* Zn5Ga4 in I4/mmm, tetragonal: r²SCAN mean Bader charge (Zn) 0.01 e, mean Bader charge (Ga) -0.01 e
* RbSrI2Br in P4/mmm: r²SCAN+rVV10 distance to the next valence band 0.06 eV
* C12H21BrO3 in P-1, triclinic: r²SCAN+rVV10 formation energy -0.30 eV per atom
* BaSr3Ag in Pm-3m, cubic: r²SCAN nearest neighbours (Sr–Ag) 3.18 Å, nearest neighbours (Ba–Sr) 4.49 Å
* RbTlSnTe2 in C2/m, monoclinic: r²SCAN+rVV10 field gradient Vzz (Rb) -3.15 ×10²¹ V/m², field gradient's asymmetry (Rb) 0.36, quadrupole coupling size (Rb) 10.2 MHz, highest NQR line (Rb) 5.19 MHz, field gradient Vzz (Tl) 7.59 ×10²¹ V/m², field gradient's asymmetry (Tl) 0.23
* HfTaO3N in P21, monoclinic: r²SCAN calculated least direct gap 3.39 eV, calculated band gap with spin-orbit coupling 3.30 eV [experimental value: Ta0.5Hf0.5N0.5O1.5 (alloy, P21/c): smallest direct gap 2.66 eV (diffuse reflectance), band gap 2.27 eV (diffuse reflectance)]
* K3Ta(O2)4 in I-42m, tetragonal: r²SCAN bulk over shear modulus 2.05, longitudinal sound speed 4.01 km/s, transverse sound speed 2.18 km/s, mean sound speed 2.43 km/s, Debye temperature 294 K, minimum lattice thermal conductivity 0.77 W/(m K)
* Na6VBr8 in Fm-3m, cubic: r²SCAN+U+rVV10 electrons per atom (filled shells, V 3d) 3.6, band centre from the valence band top (filled shells, V 3d) -0.62 eV, electrons per atom (filled shells, Br 4p) 5.7, band centre from the valence band top (filled shells, Br 4p) -2.62 eV
* Sn4SeS3 in Pmn21, orthorhombic: r²SCAN+rVV10 mean Bader charge (Sn) 1.00 e, mean Bader charge (Se) -0.91 e, mean Bader charge (S) -1.03 e
* C24H16Cl4Cu2FeN8 in P-1, triclinic: r²SCAN+rVV10 volume 11.3 Å³ per atom
* MoRh5Pt6 in Immm, orthorhombic: r²SCAN mean Bader basin volume (Mo) 11.8 Å³, mean Bader basin volume (Rh) 13.7 Å³, mean Bader basin volume (Pt) 15.8 Å³
* BaCaSn3 in Cmcm, orthorhombic: r²SCAN width of hyperbolic range 0.09 eV, mean interband ε2 from 800 to 2500 nm 18
* Ca4MgIn3 in R-3m: r²SCAN plasma frequency 4.29 eV, rms Fermi velocity 6.53 ×10⁵ m/s, resistivity times mean free path 18.7 ×10⁻¹⁶ Ω m², lowest plasma frequency 4.29 eV, highest plasma frequency 4.30 eV, resistivity times mean free path along best axis 18.4 ×10⁻¹⁶ Ω m²
* K2NiCl3F in Immm, orthorhombic: r²SCAN+U electron density of states mass 10 m_e, effective density of conduction states at 300 K 8.3e+20 per cm³, distance to the next conduction band of its spin 0.41 eV, hole mass 2.4 m_e, hole density of states mass 3.0 m_e, effective density of valence states at 300 K 1.3e+20 per cm³
* RbTlPb2I6 in R3, rhombohedral: r²SCAN+rVV10 calculated least direct gap with spin-orbit coupling 1.16 eV
* Mn13FeSi2O22 in P-3m1: r²SCAN+U site moments (Fe) -4.01 μB
* Ti2TaCo in P4/mmm, tetragonal: r²SCAN states at the Fermi level 0.83 per eV per atom
* La2Mg6Ag in C2/m, monoclinic: r²SCAN elastic constant (C44) 17.4 GPa, elastic constant (C55) 22.6 GPa, elastic constant (C66) 26.4 GPa, elastic constant (C15) -9.3 GPa, elastic constant (C25) 10.6 GPa, elastic constant (C35) -0.9 GPa
* Cu3ScTe3 in R-3: r²SCAN elastic constant (C15) -3.5 GPa
* Ta3Al2N in P4132: r²SCAN formation energy -0.72 eV per atom
* SrIrCu2 in R-3m: r²SCAN states at the Fermi level 0.49 per eV per atom
* Hf6Co5Rh in C2/m, monoclinic: r²SCAN net magnetic moment 0.00 μB per atom
* Ca3P2 in Ia-3, cubic: r²SCAN+rVV10 field gradient Vzz (Ca) -2.49 ×10²¹ V/m², field gradient's asymmetry (Ca) 0.45, quadrupole coupling size (Ca) 2.46 MHz, highest NQR line (Ca) 0.516 MHz
* Sc2ZrSe4 in C2/m, monoclinic: r²SCAN mean Bader charge (Sc) 1.69 e, mean Bader charge (Zr) 1.67 e, mean Bader charge (Se) -1.26 e